Calculated properties

ordered In0.5Ga0.5P0.5As0.5 [Cm]
functional: DFT-PBEsol
average distance between As and its 4 nearest neighbours: 2.540 Å

ZnCd2Cl6 [C2/m], two-dimensional structure, 1L
functional: PBE+D3(BJ)
E_vac − E_VBM: 7.9 eV

Ga2AlAsSb2 [Imm2], (010) surface, 4.3 Å film
functional: PBE+D3(BJ)
remark: doubtful: it includes the strain energy of another functional's geometry
surface formation energy: 0.6 J m⁻²

Al2CuMg, (001) slab, about 7 Å thick, with thallium in place of the outermost aluminum
functional: r2SCAN+D3(BJ)
remark: doubtful
mean density of states in a window of roughly ±0.2 eV centred on EF: 0.380 states/eV per atom

ordered In0.75Ga0.25Te0.25Se0.75 [P3m1], As(Te) center, 1 out of 4
functional: PBE+D3(BJ)
a-axis lattice constant: 4.037 Å
c-axis length: 16.48 Å
avg. dopant–NN distance (3 neighbors): 2.454 Å
relative change in volume per atom: -1.754 %

LaB6 [Pm-3m], Zr(La) center, 1 out of 4
functional: LAK
mean density of states in a window of roughly ±0.4 eV centred on EF: 0.127 states/eV per atom

α-KHF2 [I4/mcm], (100) surface, 5.6 Å film
functional: PBE0@PBE
calculated band-gap energy: 9.8 eV

Ni3TeO6 [R3], N substituting for O (site 2 of 2), 1 in 24
functional: DFT-r2SCAN
remark: not the ground state
net spin magnetization integrated over the cell: 23 Bohr magnetons
largest atomic spin magnetic moment: 1.646 Bohr magnetons

ordered Sc0.5In0.25Al0.25N [C2/m]
functional: PET-OMAD-S (machine-learned potential)
shear modulus (VRH average): 119.7 GPa
Young's modulus (Voigt–Reuss–Hill average): 300.4 GPa
Hill-averaged Poisson ratio: 0.255
isotropic aggregate VP: 8.114 km/s
polycrystalline shear wave velocity: 4.656 km/s
Debye temperature derived from elastic moduli: 696.3 K

Si2CO6 [C2], N substituting for O (site 1 of 3), 4.17% N
functional: WC
calculated largest eigenvalue gap in the neighborhood of the Fermi level: 4.835 eV
calculated HOMO-LUMO energy gap ΔEHL: 1.038 eV

CaMg2Sb2 [P-3m1]
functional: DFT-r2SCAN
a-axis lattice constant: 4.660 Å
c-axis length: 7.567 Å
density ρ: 3.876 g/cm^3
average nearest-neighbour interatomic distance: 2.932 Å
minimum nearest-neighbour distance: 2.846 Å
measured: a = 4.649, c = 7.561 Å (polycrystal, powder X-ray diffraction), density 3.95 g/cm³ (Al2CaSi2 type, direct density measurement)

beta-Sn3N4
functional: DFT-PBE
remark: without LO-TO splitting
ω_max(Γ): 736 1/cm

Mo3TiC2N2 [P3m1]
functional: DFT-PBEsol
mean density of states in a window of roughly ±0.4 eV centred on EF: 0.432 states/eV per atom
spin polarization near the Fermi level: -2.14 %
largest atomic spin magnetic moment: 0.248 Bohr magnetons
TiMo3N4–TiMo3C4 mixing energy (P-6m2 endmembers as reference): -46.88 meV atom⁻¹

BiPO4 [Cmcm], (0 0 1) surface plane, film thickness 10.8 Å
functional: HSE06@PBE
E_vac − E_VBM: 8.3 eV

In4Se3S [P3m1], neutral Se-on-In antisite (site 3 of 4), 32-atom cell, from the pure elements
functional: PBE+D3
remark: doubtful: it includes the strain energy of another functional's geometry
formation energy E_f: 2.2 eV

hcp Hf [P6_3/mmc], (10-10) surface plane, film thickness 5.5 Å
functional: DFT-r2SCAN
workfunction: 4.0 eV
measured: Hf (hcp, P63/mmc): work function 3.9 eV (photoemission)

In2GaSb3 [Cm], Sn substituting for Ga, 1 in 5
functional: DFT-r2SCAN
a-axis lattice constant: 7.899 Å
cell length b: 13.70 Å
c-axis length: 4.582 Å
avg. dopant–NN distance (4 neighbors): 2.863 Å
relative change in volume per atom: 2.631 %

SnGeSb2Te5 [Cm]
functional: DFT-PBE
remark: without LO-TO splitting
ω_max(Γ): 154 1/cm

In3NPAs [Imm2], (1 0 0) surface plane, film thickness 4.0 Å
functional: revTPSS
E_vac − E_VBM: 4.7 eV

2H-WS2 [P63/mmc], sheet, 1 layer
functional: rev-vdW-DF2
calculated smallest direct gap: 1.884 eV
measured: bulk WS2 (P63/mmc): smallest direct gap 1.97 eV (spectroscopic ellipsometry)

FeBiI [Pmn21], (100) surface, 5.6 Å film
functional: DFT-PBE
remark: doubtful
workfunction: 4.2 eV

NaCl-type ScP, (1 1 0) surface plane, film thickness 11.3 Å
functional: DFT-PBEsol
calculated band-gap energy: 0.0 eV
measured: bulk ScP (Fm-3m): band gap 1.1 eV

CoFe [Pm-3m], (110) surface, 9.9 Å film
functional: DFT-PBEsol
average nearest-neighbour interatomic distance: 2.385 Å
film thickness measured between the outermost atomic centers: 7.977 Å
minimum nearest-neighbour distance: 2.327 Å

GeC [P6_3/mmc], two-dimensional structure, 4-layer slab
functional: DFT (LDA)
E_vac − E_VBM: 5.2 eV

frohbergite (FeTe2)
functional: DFT (LDA)
volume: 20 Å3/atom
measured: volume 21.44 Å³/atom (diffraction)

α-Cr
functional: DFT-r2SCAN
volume: 11 Å3/atom
measured: volume 11.99 Å³/atom (diffraction)

Pb3SiGe2Cl18 [R32]
functional: MACE-MPA-0+D3(BJ) (machine-learned potential)
formation energy per atom: -1.1 eV per atom

rhombohedral Sb2Te3 [R-3m], sheet, 2 layers
functional: DFT (LDA)
calculated smallest direct gap: 0.453 eV

ordered K2Sn0.5Si0.5O3 [P2_1/m]
functional: DFT (LDA)
K2SnO3–K2SiO3 mixing energy (Pnma endmembers as reference): 43.01 meV atom⁻¹

GeSiN2O [Cm], Ga(Si) center, 1 out of 6
functional: DFT-PBE
a-axis lattice constant: 5.729 Å
cell length b: 9.273 Å
c-axis length: 5.087 Å
avg. dopant–NN distance (4 neighbors): 1.890 Å
relative change in volume per atom: 3.267 %

spinel Ga2ZnO4 [Fd-3m]
functional: GFN1-xTB (tight binding)
volume: 12 Å3/atom

ordered ZnS0.5Se0.5 [P3m1], (11-20) surface plane, film thickness 7.8 Å
functional: DFT-PBEsol
surface formation energy: 0.4 J m⁻²